First-principles data

LiSi$_2$N$_3$ [Cmc2$_1$] by r²SCAN → largest principal value of the r2SCAN BTE lattice thermal conductivity tensor at 300 K 70.38 W m⁻¹ K⁻¹
ZnAlON [P3m1], temperature: 300 by r²SCAN → largest principal value of the r2SCAN BTE lattice thermal conductivity tensor at 300 K 64.21 W m⁻¹ K⁻¹, Tr(κ$_L$)/3 of the isotopically pure material at 300 K (BTE, r2SCAN functional) 62.99 W m⁻¹ K⁻¹, 4-phonon to total scattering rate ratio for heat-carrying modes (phonon BTE, r2SCAN, 300 K) 6.3 %, r2SCAN BTE mean free path Λ$_{50}$ at 50% thermal conductivity accumulation at 300 K 173.9 nm, BTE-calculated LTC along the a axis at 300 K using r2SCAN 64.21 W m⁻¹ K⁻¹, κ$_L$ along b at 300 K (r2SCAN, phonon BTE) 64.21 W m⁻¹ K⁻¹
Li$_3$AgS$_2$ [Ibam] by r²SCAN → largest principal value of the r2SCAN BTE lattice thermal conductivity tensor at 300 K 3.54 W m⁻¹ K⁻¹, r2SCAN isotope effect P = (κ$_{pure}$ − κ$_{nat}$)/κ$_{nat}$ on the lattice thermal conductivity at 300 K 1.6 %
zinc-blende GaP [F$\bar{4}$3m] by r²SCAN → largest principal value of the r2SCAN BTE lattice thermal conductivity tensor at 300 K 101.94 W m⁻¹ K⁻¹
ZnAl2O4 spinel [Fd-3m] by r²SCAN → largest principal value of the r2SCAN BTE lattice thermal conductivity tensor at 300 K 29.18 W m⁻¹ K⁻¹
Er$_2$GaTe [C2/m], temperature: 300 by r²SCAN (remark: without scattering by electrons; metallic, and in good metals electrons carry most of the heat; the lattice part leaves out scattering by electrons, so may be too high) → largest principal value of the r2SCAN BTE lattice thermal conductivity tensor at 300 K 1.76 W m⁻¹ K⁻¹, Tr(κ$_L$)/3 of the isotopically pure material at 300 K (BTE, r2SCAN functional) 1.41 W m⁻¹ K⁻¹, BTE-calculated LTC along the a axis at 300 K using r2SCAN 1.58 W m⁻¹ K⁻¹, κ$_L$ along b at 300 K (r2SCAN, phonon BTE) 1.04 W m⁻¹ K⁻¹, lattice thermal conductivity κ$_L$ in the c direction at 300 K from the phonon BTE with the r2SCAN functional 1.64 W m⁻¹ K⁻¹
TiSn$_3$O$_8$ [Cmmm] by r²SCAN → largest principal value of the r2SCAN BTE lattice thermal conductivity tensor at 300 K 28.08 W m⁻¹ K⁻¹
ErSiO [R$\bar{3}$m] by r²SCAN → largest principal value of the r2SCAN BTE lattice thermal conductivity tensor at 300 K 18.07 W m⁻¹ K⁻¹
AgGaSnS$_4$ [I$\bar{4}$] by r²SCAN+rVV10 → largest principal value of the r2SCAN BTE lattice thermal conductivity tensor at 300 K 2.63 W m⁻¹ K⁻¹
BaMgF$_4$ [Cmc2$_1$] by r²SCAN → largest principal value of the r2SCAN BTE lattice thermal conductivity tensor at 300 K 1.98 W m⁻¹ K⁻¹, r2SCAN isotope effect P = (κ$_{pure}$ − κ$_{nat}$)/κ$_{nat}$ on the lattice thermal conductivity at 300 K 0.21 %
AgZnGaS$_3$ [C222$_1$], temperature: 300 by r²SCAN → largest principal value of the r2SCAN BTE lattice thermal conductivity tensor at 300 K 2.71 W m⁻¹ K⁻¹, Tr(κ$_L$)/3 of the isotopically pure material at 300 K (BTE, r2SCAN functional) 2.52 W m⁻¹ K⁻¹, 4-phonon to total scattering rate ratio for heat-carrying modes (phonon BTE, r2SCAN, 300 K) 23.0 %, r2SCAN BTE mean free path Λ$_{50}$ at 50% thermal conductivity accumulation at 300 K 82.3 nm, BTE-calculated LTC along the a axis at 300 K using r2SCAN 2.71 W m⁻¹ K⁻¹, κ$_L$ along b at 300 K (r2SCAN, phonon BTE) 2.15 W m⁻¹ K⁻¹
chalcopyrite AgGaS2 [I-42d] by r²SCAN → largest principal value of the r2SCAN BTE lattice thermal conductivity tensor at 300 K 1.09 W m⁻¹ K⁻¹
CuCdAlTe$_3$ [Cc], temperature: 300 by r²SCAN → largest principal value of the r2SCAN BTE lattice thermal conductivity tensor at 300 K 5.17 W m⁻¹ K⁻¹, Tr(κ$_L$)/3 of the isotopically pure material at 300 K (BTE, r2SCAN functional) 4.57 W m⁻¹ K⁻¹, 4-phonon to total scattering rate ratio for heat-carrying modes (phonon BTE, r2SCAN, 300 K) 14.5 %, r2SCAN BTE mean free path Λ$_{50}$ at 50% thermal conductivity accumulation at 300 K 168.9 nm, BTE-calculated LTC along the a axis at 300 K using r2SCAN 4.68 W m⁻¹ K⁻¹, κ$_L$ along b at 300 K (r2SCAN, phonon BTE) 4.17 W m⁻¹ K⁻¹
high-pressure clinoenstatite (MgSiO3) [C2/c] by r²SCAN → largest principal value of the r2SCAN BTE lattice thermal conductivity tensor at 300 K 18.92 W m⁻¹ K⁻¹
Ba$_2$BiInS$_5$ [Cmc2$_1$] by r²SCAN → largest principal value of the r2SCAN BTE lattice thermal conductivity tensor at 300 K 2.35 W m⁻¹ K⁻¹
ordered Sc$_{0.25}$Al$_{0.75}$N [Cm] by r²SCAN → largest principal value of the r2SCAN BTE lattice thermal conductivity tensor at 300 K 108.72 W m⁻¹ K⁻¹
ZnGaAlTe$_4$ [I$\bar{4}$] by r²SCAN → largest principal value of the r2SCAN BTE lattice thermal conductivity tensor at 300 K 6.72 W m⁻¹ K⁻¹, r2SCAN lattice thermal conductivity for 50 nm grains normalized to the bulk value at 300 K 37.7 %
LaPN$_2$ [C2/c] by r²SCAN → largest principal value of the r2SCAN BTE lattice thermal conductivity tensor at 300 K 6.18 W m⁻¹ K⁻¹
Mg$_2$GeO$_4$ [Fd$\bar{3}$m] by r²SCAN → largest principal value of the r2SCAN BTE lattice thermal conductivity tensor at 300 K 34.30 W m⁻¹ K⁻¹
Cd$_2$ScSbO$_6$ [P2$_1$/c], temperature: 300 by r²SCAN → largest principal value of the r2SCAN BTE lattice thermal conductivity tensor at 300 K 4.38 W m⁻¹ K⁻¹, Tr(κ$_L$)/3 of the isotopically pure material at 300 K (BTE, r2SCAN functional) 3.97 W m⁻¹ K⁻¹, 4-phonon to total scattering rate ratio for heat-carrying modes (phonon BTE, r2SCAN, 300 K) 14.9 %, r2SCAN BTE mean free path Λ$_{50}$ at 50% thermal conductivity accumulation at 300 K 51.3 nm, BTE-calculated LTC along the a axis at 300 K using r2SCAN 3.76 W m⁻¹ K⁻¹, κ$_L$ along b at 300 K (r2SCAN, phonon BTE) 3.75 W m⁻¹ K⁻¹
Cs2Cu2ZrS4 [C222] by r²SCAN+rVV10 → largest principal value of the r2SCAN BTE lattice thermal conductivity tensor at 300 K 1.61 W m⁻¹ K⁻¹
Cu3SbSe4 [I-42m], temperature: 300 by r²SCAN+rVV10 (remark: without scattering by electrons) → largest principal value of the r2SCAN BTE lattice thermal conductivity tensor at 300 K 5.02 W m⁻¹ K⁻¹, Tr(κ$_L$)/3 of the isotopically pure material at 300 K (BTE, r2SCAN functional) 4.75 W m⁻¹ K⁻¹, BTE-calculated LTC along the a axis at 300 K using r2SCAN 5.02 W m⁻¹ K⁻¹, κ$_L$ along b at 300 K (r2SCAN, phonon BTE) 5.02 W m⁻¹ K⁻¹, lattice thermal conductivity κ$_L$ in the c direction at 300 K from the phonon BTE with the r2SCAN functional 4.12 W m⁻¹ K⁻¹ [experimental value: thermal conductivity = 3 W/(m K), thermal conductivity = 2.91 W/(m K) (polycrystal, 300 K)]
CdGaPS [R3m] by r²SCAN → largest principal value of the r2SCAN BTE lattice thermal conductivity tensor at 300 K 20.64 W m⁻¹ K⁻¹
Ga$_3$VO$_7$ [R3m] by r²SCAN → largest principal value of the r2SCAN BTE lattice thermal conductivity tensor at 300 K 4.24 W m⁻¹ K⁻¹